Calculations on the platinum nickel silicide PtNi7Si8 [Cm, monoclinic] ([010] axis strained uniaxially by +3%) with DFT-PBE yield a unit-cell parameter a of 11.27 Å, a b-axis length of 6.945 Å, a cell parameter along the c axis of 5.192 Å, a density ρ of 6.787 g cm⁻³, an average distance from each atom to its closest neighbor of 2.306 Å and a minimum first-shell distance around Pt of 2.383 Å.
Calculations on ordered Si0.5Ge0.125Sn0.375 [Cm, monoclinic] with DFT-r2SCAN yield a unit-cell parameter a of 13.94 Å, a b-axis length of 4.138 Å, a cell parameter along the c axis of 7.201 Å, a density ρ of 4.390 g cm⁻³, an average distance from each atom to its closest neighbor of 2.498 Å and a cell angle beta (conventional cell) of 99.84 °.
With DFT-PBEsol, we obtain for the magnesium cobalt germanide MgCo6Ge6 [P6/mmm, hexagonal] (-1.5% (0001) biaxial strain) a unit-cell parameter a of 4.918 Å, a cell parameter along the c axis of 7.682 Å, a density ρ of 8.396 g cm⁻³, an average distance from each atom to its closest neighbor of 2.420 Å, a minimum first-shell distance around Ge of 2.386 Å and a first-shell Ge bond distance (max.) of 2.592 Å. When unstrained MgCo6Ge6 (P6/mmm) is measured, a = 5.071, c = 7.745 Å (diffraction).
Calculations on the hafnium zirconium titanium nitride HfZr3Ti2N6 [Amm2, orthorhombic] (+3% (001) biaxial strain) with DFT-r2SCAN yield a unit-cell parameter a of 4.619 Å, a b-axis length of 4.618 Å, a cell parameter along the c axis of 13.28 Å, a density ρ of 7.411 g cm⁻³, an average distance from each atom to its closest neighbor of 2.158 Å and a minimum first-shell distance around N of 2.114 Å.
Calculations on the Mg-Ag compound MgAg3 [Cmmm, orthorhombic] with DFT-PBE yield a unit-cell parameter a of 6.059 Å, a b-axis length of 7.601 Å, a cell parameter along the c axis of 3.150 Å, a density ρ of 7.964 g cm⁻³ and an average distance from each atom to its closest neighbor of 2.896 Å.
With DFT-PBEsol, we obtain for the indium gallium aluminum antimonide In2GaAlSb4 [Pm, monoclinic] (-1.6% (100) biaxial strain) a unit-cell parameter a of 6.409 Å, a b-axis length of 4.405 Å, a cell parameter along the c axis of 8.820 Å, a density ρ of 5.424 g cm⁻³, an average distance from each atom to its closest neighbor of 2.681 Å and a minimum first-shell distance around Sb of 2.631 Å.
With DFT-PBE, we obtain for corundum-type In2O3 (-1% (0001) biaxial strain) a unit-cell parameter a of 5.525 Å, a cell parameter along the c axis of 14.92 Å, a density ρ of 7.014 g cm⁻³, an average distance from each atom to its closest neighbor of 2.149 Å, a minimum first-shell distance around O of 2.149 Å and a first-shell O bond distance (max.) of 2.281 Å. In experiments on unstrained In2O3 (α, corundum, R-3c), a = 5.487, c = 14.51 Å and the density is 7.3115 g/cm³.
Calculations on NbO2 [C2/m] (-1.2% biaxial strain in the (100) plane) with DFT-r2SCAN yield a unit-cell parameter a of 13.29 Å, a b-axis length of 3.820 Å, a cell parameter along the c axis of 6.755 Å, a density ρ of 5.171 g cm⁻³, an average distance from each atom to its closest neighbor of 1.920 Å and a minimum first-shell distance around Nb of 1.777 Å. In the lab, unstrained NbO2 (I41/a) shows a density of 5.9 g/cm³ (single crystal, 293 K).
Calculations on the lithium niobium osmium oxide Li2NbOsO6 [R3, rhombohedral] (+1.2% (0001) biaxial strain) with DFT (LDA) yield a unit-cell parameter a of 5.127 Å, a cell parameter along the c axis of 13.35 Å, a density ρ of 6.441 g cm⁻³, an average distance from each atom to its closest neighbor of 1.942 Å, a minimum first-shell distance around Li of 2.020 Å and a first-shell Li bond distance (max.) of 2.038 Å.
With DFT-PBEsol, we obtain for InAlO3 [R3c] (+3% biaxial strain in the (11-20) plane) a unit-cell parameter a of 5.244 Å, a cell parameter along the c axis of 13.78 Å, a density ρ of 5.914 g cm⁻³, an average distance from each atom to its closest neighbor of 1.948 Å, a minimum first-shell distance around O of 1.889 Å and a first-shell O bond distance (max.) of 2.303 Å.
Calculations on the Fe-Co-Pt-Ni compound FeCoPtNi [Pmmm, orthorhombic] with DFT-PBEsol yield a unit-cell parameter a of 3.589 Å, a b-axis length of 3.617 Å, a cell parameter along the c axis of 3.696 Å, a density ρ of 12.76 g cm⁻³ and an average distance from each atom to its closest neighbor of 2.548 Å.
With DFT-PBEsol, we obtain for the Ni-Au-Ag-Sn compound Ni5Au7AgSn3 [Amm2, orthorhombic] a unit-cell parameter a of 9.030 Å, a b-axis length of 5.621 Å, a cell parameter along the c axis of 9.958 Å, a density ρ of 14.04 g cm⁻³ and an average distance from each atom to its closest neighbor of 2.651 Å.
With DFT-PBE, we obtain for the Pr-Ru-Ni compound Pr3RuNi [P63/m, hexagonal] a unit-cell parameter a of 7.796 Å and a cell parameter along the c axis of 4.974 Å.
Calculations on Si4C3Ge [Pm] (-2% biaxial strain in the (001) plane) with DFT-PBEsol yield a unit-cell parameter a of 5.300 Å, a b-axis length of 3.123 Å, a cell parameter along the c axis of 5.882 Å, a density ρ of 3.769 g cm⁻³, an average distance from each atom to its closest neighbor of 1.932 Å and a minimum first-shell distance around Si of 1.843 Å.
Calculations on the lutetium sulfide LuS2 [P4/nmm, tetragonal] with DFT-r2SCAN yield a unit-cell parameter a of 3.794 Å, a cell parameter along the c axis of 7.792 Å, a density ρ of 7.080 g cm⁻³ and an average distance from each atom to its closest neighbor of 2.750 Å.
Calculations on ordered NiGe0.5Si0.5 [Pmc21, orthorhombic] with DFT-PBEsol yield a unit-cell parameter a of 3.425 Å, a b-axis length of 5.626 Å, a cell parameter along the c axis of 5.178 Å, a density ρ of 7.261 g cm⁻³ and an average distance from each atom to its closest neighbor of 2.292 Å.
Calculations on the Co-Cu-Al compound CoCu3Al5 [P2/m, monoclinic] with DFT-PBEsol yield a unit-cell parameter a of 4.961 Å, a b-axis length of 4.047 Å, a cell parameter along the c axis of 6.798 Å, a density ρ of 4.681 g cm⁻³, an average distance from each atom to its closest neighbor of 2.383 Å and a cell angle beta (conventional cell) of 92.16 °.
Calculations on the vanadium molybdenum silicide VMo4Si10 [I4/mmm, tetragonal] (pressurized to 5 GPa) with DFT-PBEsol yield a unit-cell parameter a of 3.147 Å, a cell parameter along the c axis of 38.81 Å, a density ρ of 6.182 g cm⁻³, an average distance from each atom to its closest neighbor of 2.547 Å, a minimum first-shell distance around V of 2.531 Å and a first-shell V bond distance (max.) of 2.543 Å.
With DFT-PBEsol, we obtain for SnSi7 [R3] (at 1.5 GPa) a unit-cell parameter a of 9.598 Å, a cell parameter along the c axis of 5.670 Å, a density ρ of 3.473 g cm⁻³, an average distance from each atom to its closest neighbor of 2.371 Å, a minimum first-shell distance around Si of 2.328 Å and a first-shell Si bond distance (max.) of 2.806 Å.
Calculations on LuLaIr6B4 [P6/mmm] (-1.5% uniaxial strain along [0001]) with DFT-PBE yield a unit-cell parameter a of 5.500 Å, a cell parameter along the c axis of 6.279 Å, a density ρ of 15.25 g cm⁻³, an average distance from each atom to its closest neighbor of 2.371 Å, a minimum first-shell distance around B of 2.206 Å and a first-shell B bond distance (max.) of 2.259 Å.
Calculations on Ba3Ti2SnO9 [Cmmm] (+0.75% biaxial strain in the (010) plane) with DFT-PBEsol yield a unit-cell parameter a of 5.735 Å, a b-axis length of 17.00 Å, a cell parameter along the c axis of 4.068 Å, a density ρ of 6.450 g cm⁻³, an average distance from each atom to its closest neighbor of 2.153 Å and a minimum first-shell distance around Ba of 2.752 Å.
With DFT-PBEsol, we obtain for K2MnF4 [I4/mmm] (-0.75% uniaxial strain along [110]) a unit-cell parameter a of 4.168 Å, a cell parameter along the c axis of 13.13 Å, a density ρ of 3.046 g cm⁻³, an average distance from each atom to its closest neighbor of 2.224 Å, a minimum first-shell distance around Mn of 2.084 Å and a first-shell Mn bond distance (max.) of 2.100 Å. In experiments on unstrained K2MnF4 (K2NiF4 type, I4/mmm), the density is 3 g/cm³ (pycnometry). In experiments on unstrained K2MnF4 (tetragonal, I4/mmm), a = 4.2 Å (X-ray powder diffraction).
With DFT-PBE, we obtain for the lanthanum manganese arsenide LaMn5As3 [Cmcm, orthorhombic] a unit-cell parameter a of 3.781 Å, a b-axis length of 12.50 Å and a cell parameter along the c axis of 12.05 Å.
With DFT-r2SCAN, we obtain for the palladium selenide PdSe [P63/mmc, hexagonal] ([0001] axis strained uniaxially by -1%) a unit-cell parameter a of 3.848 Å, a cell parameter along the c axis of 5.733 Å, a density ρ of 8.374 g cm⁻³, an average distance from each atom to its closest neighbor of 2.644 Å, a minimum first-shell distance around Pd of 2.644 Å and a first-shell Pd bond distance (max.) of 2.867 Å. Experimentally, unstrained PdSe (P42/m) has a density of 7.8 g/cm³.